Simulation summary

compound  space group  system  lab value  theory  remark  result
Ta2VMo2  R-3m  -  -  HSE06  -  average DOS within approximately ±0.2 eV of the Fermi level 0.622 states/eV per atom; G_Hill 74.17 GPa; polycrystalline Young's modulus (Hill) 201.1 GPa; elastic stiffness constant C11 326.4 GPa; elastic stiffness constant C12 190.1 GPa; elastic stiffness constant C13 193.3 GPa
Rb₂MoOBr₅  I4mm, No. 107  -  -  r2SCAN  without LO-TO splitting  maximum zone-center phonon frequency (no LO-TO splitting) 976 cm-1
ordered In₀.₅Ga₀.₅P₀.₂₅Sb₀.₇₅  Cm, No. 8  -  -  r2SCAN  -  cell parameter a 14.47 Å; b lattice parameter 4.370 Å; lattice constant c 7.572 Å; mass density 5.389 g/cm3; average nearest-neighbor distance 2.564 Å; lattice angle β of the conventional cell 100.1 °
Rb2TlInBr4  P2/m  -  -  HSE06  -  calculated bandgap 3.52 eV
NbAgAu₃  Cm, No. 8  -  -  PET-OMat-S (machine-learned potential)  -  S-wave velocity of the polycrystalline material 1.458 km/s; Debye characteristic temperature from elastic data 188.0 K
InGa3As3N  Pm  +3.6% uniaxial strain along [001], other dimensions held  -  PET-MAD-S 1.6 (machine-learned potential)  -  E_strain 11.01 meV atom⁻¹; applied uniaxial stress (σ > 0 for tension) 4.598 GPa
bismuth sulfobromide  P2₁/m, No. 11  -1.6% (100) biaxial strain  unstrained BiSBr (Pnma): optical gap 1.96 eV (optical absorption)  DD-r²SCANH  -  calculated bandgap 2.56 eV
VWTaRu  F4̄3m, No. 216  -  -  PET-OMAD-S (machine-learned potential)  -  longitudinal sound velocity vl (polycrystalline) 5.138 km/s; S-wave velocity of the polycrystalline material 2.660 km/s; Debye characteristic temperature from elastic data 360.8 K
iron tetranitride  P1̄, No. 2  -3% (001) biaxial strain  -  HSE06  -  magnetic moment 0.00 μ_B/atom
TiSi₃O₈  P2/m, No. 10  -  -  r2SCAN  -  ⟨dNN⟩ (Ti site, 6-fold coordination) 1.930 Å
LiCa₂PSe  P4/mmm, No. 123  -3% (001) biaxial strain  -  PBEsol  -  E_strain 20.35 meV atom⁻¹; average in-plane stress (σxx + σyy)/2 (tensile > 0) -4.562 GPa
boron subphosphide  R3̄m, No. 166  -  -  LDA  -  electron effective mass m* 0.38 m0
chalcopyrite zinc germanium arsenide  -  -  volume 22.40 Å³/atom (diffraction)  HSE06  -  mean atomic volume 22.8 Å3/atom
LaTlSe₂  P6₃/mmc, No. 194  -  -  optB88-vdW  -  hole effective mass mh* harmonically averaged over directions 0.369 m0
chalcopyrite magnesium silicon arsenide  -  +0.8% (100) biaxial strain  unstrained MgSiAs2 (I-42d): band gap 1.83 eV  r2SCAN  -  calculated direct band gap 1.569 eV
AgSb₃O₆  P2/m, No. 10  -  -  LDA  without LO-TO splitting  maximum zone-center phonon frequency (no LO-TO splitting) 605 cm-1
LuCoIrGe₂  I4̄m2, No. 119  -  -  HSE06  -  average DOS within approximately ±0.2 eV of the Fermi level 0.223 states/eV per atom
ZnAl₂TiO₆  R3, No. 146  -  -  LDA+U  -  Debye characteristic temperature from elastic data 755.2 K
Ni₂Al  Cmc2₁, No. 36  -  -  HSE06  -  average DOS within approximately ±0.2 eV of the Fermi level 0.386 states/eV per atom
cubic barium stannate  -  -  band gap 2.95 eV (cubic perovskite, single crystal, optical transmission)  HSE06  -  calculated bandgap 2.61 eV
Pt₅CdP  P4/mmm, No. 123  -  -  r2SCAN  -  mass density 16.90 g/cm3; average nearest-neighbor distance 2.531 Å; cell parameter a 3.933 Å; lattice constant c 7.106 Å; ⟨dNN⟩ (Cd site, 12-fold coordination) 2.857 Å
Ba₂Rh  P3̄m1, No. 164  -  -  PBEsol  -  bulk modulus K 12 GPa
RhCu  P4/mmm, No. 123  -  -  HSE06  -  average DOS within approximately ±0.2 eV of the Fermi level 0.593 states/eV per atom; spin polarization near EF -55.19 %; largest on-site spin moment 1.163 μB
VWSe3Te  P3m1  -  -  r²SCAN+D3(BJ)  -  enthalpy of formation -0.60 eV/atom
ZrGeO4  Cmmm  +3% biaxial strain in the (001) plane  unstrained ZrGeO4 (I41/a): highest zone-centre phonon 802 cm⁻¹ (powder, Raman spectroscopy)  GAM  without LO-TO splitting  maximum zone-center phonon frequency (no LO-TO splitting) 692 cm-1
ordered Cd₀.₁₂₅Hg₀.₅Zn₀.₃₇₅Se  R3m, No. 160  -  -  HSE06  -  electron effective mass m* 0.06 m0
BeCd₂ZnS₄  R3m, No. 160  -  -  HSE06  -  calculated bandgap 2.60 eV
Ag₃Pd  Pm3̄m, No. 221  -  -  PET-OMAD-S (machine-learned potential)  -  wavenumber of the lowest-lying optical phonon at the Brillouin zone centre (negative if imaginary) 125.2 cm-1
RhSi₂  Fm3̄m, No. 225  -  -  HSE06  -  average DOS within approximately ±0.2 eV of the Fermi level 0.291 states/eV per atom; average vF 9.919 10⁵ m/s
ordered In₀.₇₅Ga₀.₂₅Te₀.₅Se₀.₂₅S₀.₂₅  Cm, No. 8  under +2.25% shear between [001] and [010]  -  TASK  -  calculated bandgap 1.49 eV
Ti6Mo2Cu3Ni  I4mm  -  -  HSEsol  doubtful: the cell and its end members may not have kept one structure  alloy formation enthalpy from the P4/mmm parent compounds Ti₃MoCu₂ and Ti₃MoNi₂ 3.548 meV atom⁻¹
La2YFe3Si6  C2/m  -  -  PBEsol  -  mean atomic volume 17.1 Å3/atom